Benchmark for Ti5Sb3 (Pnma)

Volume: lab: 19.00 Å³/atom (diffraction) | calculated: r2SCAN 19.11 Å³/atom; PBEsol 18.45 Å³/atom; r²SCAN+rVV10 18.86 Å³/atom